First-principles data

PBE+D3(BJ) predicts that scandium(III) telluride (R-3m, No. 166) has a volume of 28.4 Å³/atom. As measured, Sc2Te3 (Fddd) has a volume of 29.41 Å³/atom (298 K, diffraction).
GGA-PBEsol gives K2NbO6Ta (R3m, No. 160) (at a pressure of 6 GPa) a volume of 12.3 Å³/atom.
GGA-PBEsol gives anti-rutile dititanium nitride a volume of 12.1 Å³/atom. Measurements on Ti2N (P42/mnm) find a volume of 12.37 Å³/atom (diffraction).
GGA-PBE gives Pb4SeTe3 (R3m, No. 160) a volume of 35.1 Å³/atom.
r²SCAN gives C15b Cu4MgSn (+2% strain applied along the [110] axis) a volume of 14.4 Å³/atom.
PET-OMat-S (machine-learned potential) gives Cr3PSn (P-421m, No. 113) a volume of 15.6 Å³/atom.
PET-OMat-S (machine-learned potential) gives Ag3AsCa3P2 (P-6, No. 174) (-1% strain applied along the [1-100] axis) a volume of 20.6 Å³/atom.
GGA-PBE predicts that tetragonal scheelite INaO4 (biaxially strained by -1.5% in the (001) plane) has a volume of 14.8 Å³/atom. In experiments on unstrained INaO4 (I41/a), the volume is 14.18 Å³/atom (diffraction).
PET-MAD-S 1.6 (machine-learned potential) gives In6AsSb5 (Cm) a volume of 33.8 Å³/atom.
r²SCAN gives vanadium monoselenide (Fm-3m, No. 225) (remark: not the ground state) a volume of 19.5 Å³/atom. Experiment gives VSe (P63/mmc) a volume of 16.59 Å³/atom (diffraction).
GGA-PBE predicts that Al4PAs3 (Pmm2) has a volume of 22.8 Å³/atom.
SevenNet-l3i5 (machine-learned potential) predicts that CoMo3 (Cmmm, No. 65) has a volume of 14.7 Å³/atom.